Calculated properties

At the r2SCAN level, ScCoSn (Pnma) (no spin) shows an E_form of -0.41 eV atom⁻¹.
According to r2SCAN, SrCa2O6 (P-62m, No. 189) has a net magnetic moment μ of 0.00 μ_B/atom.
According to HSE06, Li3Ag3Sb2S6 (P1) has a calculated band gap of 2.29 eV.
At the r2SCAN+rVV10 level, GdLaNa2Te4 (R-3m, No. 166) shows an E_form of -1.59 eV atom⁻¹.
According to PBE, Mn2Cr4Ba3As6 (Immm, No. 71) has a net magnetic moment μ of 0.00 μ_B/atom.
According to PBE, NiSc2B6 (P2/m, No. 10) has a calculated density of 4.26 g/cm³, an energy above the convex hull of competing phases of 15 meV per atom, an atomization energy per atom of 6.26 eV atom⁻¹ and a total DOS at the Fermi energy of 0.25 per eV per atom.
According to r2SCAN, full-Heusler TiFe2Ge (Fm-3m, No. 225) has a mean atomic volume of 11.8 Å^3/atom.
At the PBE level, Ni12CaB6 (R-3m, No. 166) shows an E_form of -0.36 eV atom⁻¹.
According to r2SCAN, MoUB4 (Cmmm, No. 65) (spin-paired calculation) has a K_0 of 260 GPa.
According to r2SCAN, CrFeCa2O6 (P21/c, No. 14) has a calculated density of 4.47 g/cm³, an energy above the convex hull of competing phases of 70 meV per atom, an atomization energy per atom of 5.39 eV atom⁻¹ and a total DOS at the Fermi energy of 0.09 per eV per atom.
According to r2SCAN+rVV10, OsPaSe4 (P2/m, No. 10) has a calculated band gap of 0.00 eV.
According to PBE, ReMo2C2 (I4/mmm, No. 139) has an E_form of 0.06 eV atom⁻¹.
According to r2SCAN+U, Gd3CrO5Te (P4mm) has a max. atomic moment of 6.93 μB, a spontaneous magnetization of 0.00 T and an energy of the lowest non-ferromagnetic order relative to the ferromagnetic state of -18 meV per magnetic atom.
According to r2SCAN, Ni3CoMg4Si4 (P-42m, No. 111) has a max. atomic moment of 1.02 μB, a spontaneous magnetization of 0.00 T, a magnitude of the spin polarisation P at the Fermi energy of 0.0 % and an energy of the lowest non-ferromagnetic order relative to the ferromagnetic state of -9 meV per magnetic atom.
At the r2SCAN level, PbNi2Y2 (Cmmm, No. 65) shows a calculated density of 8.03 g/cm³, an energy above the convex hull of competing phases of 24 meV per atom, an atomization energy per atom of 4.59 eV atom⁻¹ and a total DOS at the Fermi energy of 0.60 per eV per atom.
According to r2SCAN, PtIrBaGe2 (P4/nmm, No. 129) has a modulus of rigidity (G) of 33 GPa and a Young's modulus of 85 GPa.
According to r2SCAN, AuNaSb (Pmmn, No. 59) has a calculated band gap of 0.00 eV.
According to r2SCAN, In4PtEu (Cmcm, No. 63) has a calculated density of 9.32 g/cm³, an energy above the convex hull of competing phases of -14 meV per atom, an atomization energy per atom of 3.55 eV atom⁻¹ and a total DOS at the Fermi energy of 0.40 per eV per atom.
According to a learned potential, on a structure that the potential relaxed and DFT didn't, FeLiN (Pnma, No. 62) has a MLIP-relaxed volume (no DFT relaxation) of 9.74 Å^3/atom, an energy of formation ΔE_f from a machine-learned interatomic potential at the geometry optimized with that potential rather than DFT of -0.267 eV atom⁻¹ and a MLIP energy above competing phases (MLIP-relaxed structure, no DFT relaxation) of 48 meV per atom.
According to r2SCAN, rock-salt RbF has an E_form of -2.87 eV atom⁻¹. When it is measured, the formation enthalpy is -553.1 kJ/mol (298 K).
According to HSE06, CeNF (P4/nmm, No. 129) has a calculated band gap of 2.49 eV.
At the PBE level, BiAu3Cs6 (C2/m, No. 12) shows a calculated density of 3.87 g/cm³, an energy above the convex hull of competing phases of 39 meV per atom and an atomization energy per atom of 1.89 eV atom⁻¹.
At the r2SCAN level, MnCuCl4 (C2/c, No. 15) shows a net magnetic moment μ of 0.00 μ_B/atom.
At the r2SCAN+rVV10 level, IrF3 (R-3c, No. 167) shows an E_form of -1.56 eV atom⁻¹. Experiment gives it a formation enthalpy of -1013 kJ/mol for Ir2F6 (0 K).